Q: What does r2SCAN give for Ba₂ZnF₆ (space group I4/mmm, no. 139)?
A: The formation energy from the elements is -3.66 eV atom⁻¹.

Experimentally, Na4NpO5 (I4/m) has a formation enthalpy of -2300 kJ/mol (298.15 K, solution calorimetry).
Q: What does r2SCAN+U give for Na4NpO5 (space group I4/m)?
A: The formation energy from the elements is -2.42 eV atom⁻¹.

Task: estimate the r2SCAN result for Ra3TeO6 (space group P21/c).
Answer: formation energy from the elements -2.37 eV atom⁻¹

Task: estimate the r2SCAN result for Ba₅C₂₄F₈ (space group P3̄, no. 147).
Answer: formation energy from the elements -1.36 eV atom⁻¹

Q: What does r2SCAN give for Nb3SiO6F6 (space group Im-3m)?
A: The formation energy from the elements is -2.96 eV atom⁻¹.

Task: estimate the r2SCAN result for Na2CN2 (space group Pa-3).
Answer: formation energy from the elements -0.55 eV atom⁻¹

Task: estimate the HSE06 result for YAl₃C₃ (space group P6₃/mmc, no. 194).
Answer: formation energy from the elements -0.39 eV atom⁻¹

Task: estimate the r2SCAN+rVV10 result for Bi₇Te₁₀I (space group P3m1, no. 156).
Answer: formation energy from the elements -0.29 eV atom⁻¹

Task: estimate the r2SCAN result for TiVTc2 (space group P4/mmm).
Answer: formation energy from the elements -0.50 eV atom⁻¹

Q: What does r2SCAN give for CaMgMnTi₃O₈ (space group R3m, no. 160)?
A: The formation energy from the elements is -3.00 eV atom⁻¹.

Task: estimate the r2SCAN result for AlSi4C4N (space group Cmc21).
Answer: formation energy from the elements -0.55 eV atom⁻¹

Task: estimate the r2SCAN result for MnCo₂Ga₄ (space group P4/mmm, no. 123).
Answer: formation energy from the elements -0.19 eV atom⁻¹

Task: estimate the r2SCAN+U result for La₂Cu₂O₅ (space group Pbam, no. 55).
Answer: formation energy from the elements -2.45 eV atom⁻¹

Task: estimate the r2SCAN result for HfPo₇O₁₆ (space group C2/c, no. 15).
Answer: formation energy from the elements -1.41 eV atom⁻¹

Q: What does r2SCAN give for Sc₂Tc₃Ni (space group R3̄m, no. 166)?
A: The formation energy from the elements is -0.35 eV atom⁻¹.

Q: What does vdW-DF-cx give for PaTe (space group Cmcm, no. 63)?
A: The formation energy from the elements is -0.58 eV atom⁻¹.

Q: What does r2SCAN give for FeGa₂N₃ (space group Pmn2₁, no. 31)?
A: The formation energy from the elements is -0.46 eV atom⁻¹.

Task: estimate the r2SCAN result for TmS (space group Fm-3m).
Answer: formation energy from the elements -2.20 eV atom⁻¹

Task: estimate the r2SCAN result for SrB₂O₄ (space group Pbcn, no. 60).
Answer: formation energy from the elements -2.92 eV atom⁻¹

When Sr2SiO4 (Pnma) is measured, the formation enthalpy is -3.413 eV/atom (orthorhombic, 298 K).
Q: What does r2SCAN give for alpha'-Sr2SiO4 (space group Pnma)?
A: The formation energy from the elements is -3.29 eV atom⁻¹.

Q: What does r2SCAN give for Ca₅Y₃Cu₈O₁₆ (space group P4/mmm, no. 123)?
A: The formation energy from the elements is -2.15 eV atom⁻¹.

Task: estimate the r2SCAN result for ScCu2Al (space group Fm-3m).
Answer: formation energy from the elements -0.43 eV atom⁻¹

Q: What does r2SCAN+U give for MgWOF₅ (space group P4, no. 75)?
A: The formation energy from the elements is -3.06 eV atom⁻¹.

Task: estimate the r2SCAN result for Ni₁₄O₁₅ (space group C2/m, no. 12).
Answer: formation energy from the elements -1.12 eV atom⁻¹